{"formula": "Al2Ge2TeSe", "sg": "P2/m", "case": "lattice parameters set to Al2Si2TeSe values", "xc": "r²SCAN+rVV10", "computed band gap E_g [eV]": 1.08}
{"formula": "rh-indium oxide", "case": "+2.25% [1-100]/[11-20] shear strain", "xc": "PET-MAD-S 1.6 (machine-learned potential)", "strain energy E_s [meV atom⁻¹]": 1.390, "shearing stress [GPa]": 1.573}
{"formula": "C38-type manganese aluminum germanide", "observed": "saturation moment per atom = 0.567 μB (Cu2Sb type)", "xc": "rev-vdW-DF2+SOC", "net spin moment [μ_B/atom]": 0.58}
{"formula": "CaIrO3-type alumina", "case": "under an applied pressure of 6 GPa", "observed": "Al2O3 (R-3c) at ambient pressure: band gap = 9.0 eV", "xc": "AM05", "computed band gap E_g [eV]": 4.86}
{"formula": "BaLaFeAsO6", "sg": "Cm", "xc": "PBEsol+SOC", "N(E) within ~0.2 eV of E_F [states/eV per atom]": 0.475, "maximum spin magnetic moment on a single atom [μB]": 3.508, "largest magnitude of the atomic orbital moment μ_L [μB]": 0.135}
{"formula": "LaYCu4Si4", "sg": "Cmmm", "xc": "r²SCAN", "unit-cell edge length a [Å]": 5.751, "b-axis length [Å]": 9.890, "unit cell dimension c [Å]": 5.738, "calculated density [g/cc]": 6.048, "average nearest-neighbour interatomic distance [Å]": 2.535}
{"formula": "C2HgN2O2", "sg": "Cmce", "case": "under an applied pressure of 1.5 GPa", "xc": "rev-vdW-DF2", "cell volume per atom [Å³/atom]": 14.1}
{"formula": "AgH (silver hydride)", "sg": "P63mc", "xc": "r²SCAN", "remark": "without LO-TO splitting", "highest optical phonon frequency at Γ [1/cm]": 975}
{"formula": "V2CO", "sg": "P63/mmc", "case": "+1.2% [0001]/[1-100] shear strain", "xc": "r²SCAN", "N(E) within ~0.2 eV of E_F [states/eV per atom]": 0.550, "strain energy E_s [meV atom⁻¹]": 0.408, "shearing stress [GPa]": 1.181}
{"formula": "CsNa2As", "sg": "R3m", "xc": "GGA-PBEsol", "cell volume per atom [Å³/atom]": 36.1}
{"formula": "La2S2Te", "sg": "Immm", "xc": "HSE", "computed band gap E_g [eV]": 2.75}
{"formula": "ordered SnSe0.5Te0.5", "sg": "P21/m", "case": "lattice parameters set to Ge2SeTe values", "xc": "rev-vdW-DF2", "average nearest-neighbour interatomic distance [Å]": 2.831, "average distance from the Sn site to its first coordination shell [Å]": 2.934}
{"formula": "C11H7N", "sg": "P21", "xc": "LDA", "computed E_g (direct) [eV]": 2.722}
{"formula": "InGa6P7", "sg": "I-4m2", "xc": "GGA-PBEsol", "hole conductivity effective mass (directional harmonic mean) [m_e]": 0.214}
{"formula": "Mg3PtAg2", "sg": "P4/mmm", "xc": "r²SCAN", "N(E) within ~0.2 eV of E_F [states/eV per atom]": 0.306}
{"formula": "TaPd9Ga2", "sg": "I4/mmm", "case": "I4/mmm order with 67% unlike pairs", "xc": "GGA-PBEsol", "cell volume per atom [Å³/atom]": 14.6}
{"formula": "Pb3Cd2S5", "sg": "R-3m", "xc": "MACE-MPA-0 (machine-learned potential)", "modulus of rigidity (Hill average) [GPa]": 20.39, "Young's modulus E in the Hill approximation [GPa]": 54.73, "second-order elastic constant C11 [GPa]": 79.17, "second-order elastic constant C12 [GPa]": 46.89, "second-order elastic constant C13 [GPa]": 45.20, "second-order elastic constant C33 [GPa]": 87.22}
{"formula": "Ba2Ca4TiO8", "sg": "I4/mmm", "case": "lattice parameters set to Ba2Sr4TiO8 values", "xc": "HSE", "energy at which optical absorption first reaches 10 per micrometre [eV]": 4.643, "spectral reflectance at 589 nm [%]": 10.04, "optical constant n at 589 nm": 1.928, "extinction coefficient κ (λ = 589 nm)": 0.000, "optical constant n at 193 nm": 2.066, "extinction coefficient κ (λ = 193 nm)": 0.525}
{"formula": "Ba2AgSbO6", "sg": "I4/m", "xc": "SevenNet-0+D3(BJ) (machine-learned potential)", "second-order elastic constant C44 [GPa]": 24.13, "Poisson's ratio (Hill)": 0.341, "polycrystalline longitudinal elastic wave velocity v_l [km/s]": 4.632, "polycrystalline transverse sound velocity [km/s]": 2.276, "Debye temperature from elastic wave velocities [K]": 309.4}
{"formula": "SnPt2S2Se4", "sg": "P3m1", "xc": "LDA", "computed band gap E_g [eV]": 0.00}
{"formula": "orthorhombic silicon diselenide", "case": "+3% biaxial strain parallel to (001)", "observed": "unstrained SiSe2 (Ibam): volume = 28.28 Å³/atom (diffraction)", "xc": "r²SCAN+D3(BJ)", "cell volume per atom [Å³/atom]": 29.6}
{"formula": "PdAu3Sn6", "sg": "P3m1", "xc": "SevenNet-0 (machine-learned potential)", "modulus of rigidity (Hill average) [GPa]": 8.60, "Young's modulus E in the Hill approximation [GPa]": 24.68, "second-order elastic constant C11 [GPa]": 70.84, "second-order elastic constant C12 [GPa]": 56.02, "second-order elastic constant C13 [GPa]": 61.24, "second-order elastic constant C33 [GPa]": 81.42}
{"formula": "MoCoIrGe", "sg": "F-43m", "xc": "PET-OMat-S (machine-learned potential)", "lowest optical phonon frequency at Γ (imaginary shown as negative) [1/cm]": 148.9}
{"formula": "Ag2SnS2Te", "sg": "Cmc21", "case": "+0.5% uniaxial strain along [100]", "xc": "AM05", "cell volume per atom [Å³/atom]": 26.7}